Simulation summary

When black As is calculated with r2SCAN+D4, the bulk modulus K is 31 GPa. As measured, As (R-3m) has a bulk modulus of 41.2 GPa (single crystal, single-crystal X-ray diffraction in helium at room temperature).
We ran r2SCAN+rVV10 on InGa3Se4 (P63mc) and found that its cell volume per atom is 25.7 Å^3/atom.
When thorium bismuth antimonide (ThBiSb) (#139) is calculated with r2SCAN+rVV10, the formation energy from the elements is -0.76 eV atom⁻¹.
When aluminum vanadium tungsten oxide (AlVWO6) (#60) is calculated with r2SCAN+U, the mass density is 6.58 g/cm3 and the energy above the convex hull of competing phases is 24 meV/atom.
We ran r2SCAN, from the optical spectrum on Li2MgGa intermetallic (#215) and found that its conduction-electron plasma energy is 6.26 eV.
When CaPb5 intermetallic (#65) is calculated with r2SCAN meta-GGA, the formation energy from the elements is -0.22 eV atom⁻¹.
We ran HSE06 hybrid DFT on thorium sulfide (ThS) (#194) and found that its theoretical Eg is 0.00 eV. In the lab, ThS (Fm-3m) shows a band gap of 0 eV (a metal, no gap).
When barium iron nitride (BaFeN3) (#63) is calculated with DFT (PBEsol), the cell volume per atom is 16.6 Å^3/atom.
We ran HSE06 hybrid DFT on ZnGa2GeN4 (#121) and found that its HSE06 minimum same-k energy spacing from the lowest conduction band to the next near the conduction band minimum (up to 5 eV) is 1.41 eV.
We ran HSE06 hybrid DFT on NiPtS2Br2 (P-3m1) and found that its theoretical Eg is 1.42 eV.
We ran r2SCAN+rVV10 on NaZn2Cr2O10H3 (C2/m) and found that its modulus of elasticity in shear is 37 GPa and its tensile modulus is 95 GPa.
We ran r2SCAN meta-GGA on Li2Th2Si3 (Cmcm) and found that its cell volume per atom is 19.8 Å^3/atom.
We ran r2SCAN meta-GGA on ordered CdSe0.5S0.5 (#156) and found that its modulus of elasticity in shear is 16 GPa and its tensile modulus is 43 GPa.
When magnesium mercury selenide (Mg2HgSe3) (#9) is calculated with r2SCAN+rVV10, the net spin moment is 0.00 μB per atom.
When pyrite-type AuSb2 (start: r²SCAN) is calculated with G0W0 from r2SCAN, the excited-electron lifetime at 2 eV from one-shot GW is 8.0 fs, the λ_IMFP of electrons at an energy of 2 eV (G0W0) is 3.9 nm, the G0W0 hole lifetime at 2 eV is 8.3 fs, the hole IMFP at 2 eV (G0W0) is 5.0 nm and the λ_IMFP of electrons at an energy of 5 eV (G0W0) is 1.4 nm.
We ran rev-vdW-DF2 on yttrium titanium sulfide (Y2TiS5) (#55) and found that its net spin moment is 0.00 μB per atom.
When Ba4GeSb4 (P-43n) is calculated with r2SCAN+rVV10, the mass density is 5.18 g/cm3, the energy above the convex hull of competing phases is 6 meV/atom and the E_coh is 3.77 eV atom⁻¹.
When tungsten oxide (WO2) (#194) is calculated with r2SCAN+rVV10, the mass density is 10.54 g/cm3, the energy above the convex hull of competing phases is 55 meV/atom and the E_coh is 6.79 eV atom⁻¹. In experiments on WO2 (MoO2 type, monoclinic, P21/c), the density is 10.82 g/cm³ (X-ray). In experiments on WO2 (monoclinic, P21/c), the cohesive energy is 6.6854 eV per atom (0 K).
We ran Boltzmann equation in the hybrid HSE06, with W's mass set to 140 on ZnMn2WN4 (I-4) (temperature: 300, mass of: W, mass: 140.0) (remark: without scattering by spins) and found that its average lattice thermal conductivity at room temperature from the Boltzmann transport equation (HSE06, mass of one element changed) is 32.93 W m⁻¹ K⁻¹, its largest principal value of the HSE06 BTE lattice thermal conductivity tensor at room temperature after mass substitution on one element is 33.49 W m⁻¹ K⁻¹, its smallest principal value of the HSE06 BTE lattice thermal conductivity tensor at room temperature with the mass of one element artificially altered is 31.79 W m⁻¹ K⁻¹, its ratio of maximum to minimum directional lattice thermal conductivity at room temperature from the Boltzmann transport equation with HSE06 and a modified atomic mass for one element is 1.05, its mean lattice thermal conductivity κl at room temperature from HSE06 Boltzmann transport, with all elements monoisotopic and one assigned a different mass is 34.16 W m⁻¹ K⁻¹ and its κL along a at room temperature (HSE06 BTE, one element's mass changed) is 33.49 W m⁻¹ K⁻¹.
We ran r2SCAN meta-GGA on calcium indium oxide (Ca3InO4) (#221) and found that its modulus of elasticity in shear is 63 GPa and its tensile modulus is 161 GPa.
When Tl2ZnSnS4 (I-42m) is calculated with r2SCAN meta-GGA, the formation energy from the elements is -0.60 eV atom⁻¹.
When CdZnSbAs (#14) is calculated with HSE06 hybrid DFT, the theoretical Eg is 0.59 eV.
When CsZnVO4·H2O (#1) is calculated with r2SCAN meta-GGA, the cell volume per atom is 13.8 Å^3/atom.
When Ga2Al4Sb3As3 (#122) is calculated with r2SCAN+rVV10, the bulk modulus K is 66 GPa.